With DFT-HSE06, we obtain for orthorhombic CaO3 (space group #41) ((001) biaxial strain, ε∥ = +1.5%, ε⊥ = 0) a theoretical band gap of 4.65 eV.
Calculations on CuInTe2 (space group I-42d) with PET-OMAD-S (machine-learned potential) yield a lowest optical phonon at the zone centre (negative if imaginary) of 46.22 cm⁻¹.
With PET-OMAD-S (machine-learned potential), we obtain for cubic MoRuTi2 (space group #225) (remark: without LO-TO splitting) a top optical phonon of 256 cm⁻¹.
Calculations on orthorhombic Sc2Se3 (space group #71) (+1% uniaxial deformation along [010]) with DFT-r2SCAN (remark: without LO-TO splitting) yield a top optical phonon of 282 cm⁻¹.
Calculations on rhombohedral Ge2La2S (space group #166) with DFT-HSE06 yield a lowest optical phonon at the zone centre (negative if imaginary) of 89.20 cm⁻¹.
Calculations on monoclinic Cd2SSeTeZn (space group #5) with DFT-HSE06 yield a theoretical band gap of 1.42 eV.
With DFT-HSE06, we obtain for LaBr2Cl (space group Cmcm) (remark: doubtful) a hole mass (harmonic mean over directions) of 0.858 m_e.
With PET-MAD-S 1.6 (machine-learned potential), we obtain for hexagonal CuSnSr (space group #194) (with the lattice vectors of SrCuGe) a lowest optical phonon at the zone centre (negative if imaginary) of 57.21 cm⁻¹.
Calculations on orthorhombic BaGa3Mg (space group #22) with OFR2 yield a volume of 22.9 Å³ per atom.
Calculations on InGeS (space group R-3m) with r2SCAN+rVV10 yield an energy of formation of -0.49 eV per atom.
With PET-MAD-S 1.6 (machine-learned potential), we obtain for Ti5VC3N3 (space group P3m1) (remark: without LO-TO splitting) a top optical phonon of 683 cm⁻¹.
With DFT-PBEsol, we obtain for BaCa3Pd (space group I4mm) (remark: without LO-TO splitting) a top optical phonon of 191 cm⁻¹.
With DFT-HSE06, we obtain for rhombohedral Al4As4HgS (space group #160) (with the lattice vectors of HgGa4As4S) a theoretical band gap of 1.99 eV.
With WC, we obtain for tetragonal BaPbSe2 (space group #123) (remark: doubtful) a hole mass (harmonic mean over directions) of 0.185 m_e.
With DFT-HSE06, we obtain for trigonal Be2HgSSe2 (space group #156) a theoretical band gap of 1.47 eV.
Calculations on rhombohedral MgSnTe2 (space group #166) (P = 0.5 GPa) with DFT-r2SCAN yield a density of states within about 0.2 eV of the Fermi level of 0.016 states/eV per atom.
Calculations on monoclinic CuInMgSTe2 (space group #8) with DFT (LDA) yield a volume of 27.1 Å³ per atom.
Calculations on tetragonal La3MgY2 (space group #123) with DFT-PBEsol yield a lowest optical phonon at the zone centre (negative if imaginary) of 50.54 cm⁻¹.
With DFT-HSE06, we obtain for Nb2Mn3Si (space group R-3m) (remark: doubtful) a volume of 15.5 Å³ per atom.
With DFT-PBEsol, we obtain for spinel MgIn2O4 (space group Fd-3m) (remark: without LO-TO splitting) a top optical phonon of 578 cm⁻¹.
Calculations on tetragonal CoGa3La (space group #107) (with the lattice vectors of LaCoSi3) with DFT-r2SCAN yield a resistivity at 300 K of 46.9 μΩ cm.
With r2SCAN+D3(BJ), we obtain for trigonal Hf2Te6Ti (space group #164) a lowest optical phonon at the zone centre (negative if imaginary) of 18.26 cm⁻¹.
With SevenNet-0 (machine-learned potential), we obtain for tetragonal Al3Ga2Ta (space group #115) a shear modulus (Hill average) of 8.19 GPa, a Young's modulus (Hill average) of 23.85 GPa, an elastic constant C11 of 107.4 GPa, an elastic constant C12 of 87.04 GPa, an elastic constant C13 of 67.65 GPa and an elastic constant C33 of 147.0 GPa.
Calculations on baddeleyite-type HfO2 with PET-OMat-S (machine-learned potential) yield a volume of 11.7 Å³ per atom. Experiment gives it a volume of 11.53 Å³/atom (diffraction).